According to DFT (PBEsol), a Zr dopant on a Ti site in Al9WTi2 in #123 (1 out of 4) has a density of electronic states g(E) within roughly 0.4 eV on either side of the Fermi level of 0.577 states/eV per atom. According to DFT (r2SCAN), a Zr dopant on a Ti site in RuTiBa2O6 in #225 (1 out of 4) has a substitution energy E_sub of -0.78 eV. According to MACE-MPA-0 (machine-learned potential), Al2Ga2PAs3(11-20) in #160 (9.8 Å thick film) has a surface energy σ of 0.64 J/m2. At the DFT (r2SCAN) level, hexagonal-diamond Ge in P63/mmc (remark: doubtful: the gap is so narrow that the bands may be crossed or inverted) shows a theoretical energy band gap of 0.07 eV. According to DFT-LDA, MoTaN2(10-10) in #164 (9.9 Å thick film) has a surface energy σ of 2.50 J/m2. According to DFT (PBEsol), BiInAuNi2 in #156 has a density of electronic states g(E) within roughly 0.4 eV on either side of the Fermi level of 0.448 states/eV per atom. At the DFT (PBE) level, CuScOS in #25 shows a length of lattice vector a of 3.742 Å, a unit-cell parameter b of 4.070 Å and a length of lattice vector c of 3.956 Å. At the DFT (PBEsol) level, a neutral vanadium vacancy in copper vanadium selenide in #215 (calculated in a cell of 32 atoms) shows a net spin magnetization integrated over the cell of 1.012 Bohr magnetons and a largest single-site spin moment (m_max) of 0.106 Bohr magnetons. At the DFT (PBEsol) level, RbKPtCl6 in F-43m shows a longitudinal sound speed in the polycrystalline material of 2.626 km s⁻¹, an aggregate shear-wave velocity VS of 1.480 km s⁻¹ and a Debye temperature ΘD from the average sound velocity of 165.2 K. At the DFT (PBEsol) level, Fe6Mn in #12 shows a length of lattice vector a of 8.821 Å, a unit-cell parameter b of 2.778 Å, a length of lattice vector c of 6.252 Å, a calculated density of 8.537 g/cc, a ⟨dNN⟩ of 2.407 Å and a lattice parameter β (conventional cell) of 98.08 °. According to DFT (PBE), Cd3Pb3SeS2Te3 in #8 (remark: doubtful: the gap is so narrow that the bands may be inverted) has an electron effective mass m* of 0.18 m_0. According to SevenNet-0 (machine-learned potential), Al substituting for Si (next to 3 Co, 1 Ni and 1 Si) in HfCoNiSi2 in C2/m (1 in 12) has a substitution energy E_sub of 0.88 eV. According to DFT (PBE), an In dopant on a Si site in silicon carbide in #119 (-1.2% biaxial strain in the (001) plane, 1/16 doping) has a substitution energy E_sub of 4.56 eV. According to HSEsol, wurtzite magnesium telluride in #186 has a theoretical widest band gap in the vicinity of the Fermi level of 3.182 eV and a theoretical occupied-unoccupied gap of 3.182 eV. Experimentally, it has a band gap of 3.49 eV (β, wurtzite, direct). At the DFT (PBEsol) level, a neutral Si vacancy in Ti3C2Si MAX phase (48-atom supercell, referenced to the pure elements) shows a ΔEf of 2.46 eV. At the DFT (PBE) level, a F dopant on an O site (next to 1 Hf and 1 Pb) in HfPbBa2O6 in #123 (1 out of 24) shows a substitution energy E_sub of -1.28 eV. At the DFT (PBEsol) level, a neutral Bi vacancy in InBiH6 in #123 (calculated in a cell of 32 atoms) shows a density of electronic states g(E) within roughly 0.4 eV on either side of the Fermi level of 0.096 states/eV per atom. According to SevenNet-l3i5 (machine-learned potential), a neutral Hf vacancy in MoSi2-type Pd2Hf ((001) biaxial strain ε = +2.4%, 27-atom cell, Pd-rich limit) (remark: doubtful) has a ΔEf of 0.54 eV. According to PBE+D3(BJ), an isolated sheet of BiSbTe3 in #160 (2-layer-thick film) (remark: doubtful) has an ionization potential of 4.86 eV. According to rSCAN, P on a lattice site in a sheet of carbon (x_P = 3.12%) has an ionization potential of 4.64 eV. According to DFT (PBEsol), Te substituting for Sb in Al4Sb3As in P-43m (1 in 12) has a substitution energy E_sub of 0.39 eV. According to DFT (r2SCAN), ilmenite-type NiMnO3 in #148 (remark: not the ground state) has a net magnetic moment μ of 1.00 μB per atom. When it is measured, the saturation moment per atom is 0.088 μB (298 K, room temperature, not ground state). At the DFT (PBE) level, an isolated sheet of thallium(I) fluoride-I in #129 (number of layers: 1) shows a theoretical energy band gap of 3.68 eV. According to DFT (PBE), Ga2CdPdSr(100) in #129 (8.8 Å thick film) has a theoretical energy band gap of 0.00 eV. According to PET-OMAD-S (machine-learned potential), SnGe in #216 has a B0 of 49 GPa. According to DFT (PBEsol), palladium diselenide in #205 has a V/N of 19.4 Å³ per atom. Experimentally, PdSe2 (Pbca) has a volume of 21.20 Å³/atom (diffraction). According to DFT (r2SCAN), R-niobium(V) oxide in #12 has a theoretical widest band gap in the vicinity of the Fermi level of 2.684 eV and a theoretical occupied-unoccupied gap of 2.684 eV. Experimentally, Nb2O5 (phase not stated) has a band gap of 3.4 eV (n-type). According to WC, NbTaN2(100) in #44 (5.9 Å thick film) has a density of electronic states g(E) within roughly 0.2 eV on either side of the Fermi level of 0.615 states/eV per atom. At the DFT (PBE) level, the (11-20) surface of CdZnSSe in P3m1 (4.1 Å film) shows an electron affinity χ of 3.63 eV. At the GFN1-xTB (tight binding) level, SnGe3 in #122 (remark: doubtful: the cell and its end members may not have kept one structure) shows a ΔH_mix from the I41/amd end members Sn and Ge of -182.4 meV per atom. At the PET-MAD-S 1.6 (machine-learned potential) level, Cd2PI in #160 (remark: without LO-TO splitting) shows a maximum zone-center phonon frequency (no LO-TO splitting) of 307 cm^-1. According to DFT (PBE), Bi2TiWO8 in C2 has a theoretical widest band gap in the vicinity of the Fermi level of 2.270 eV and a theoretical occupied-unoccupied gap of 2.270 eV.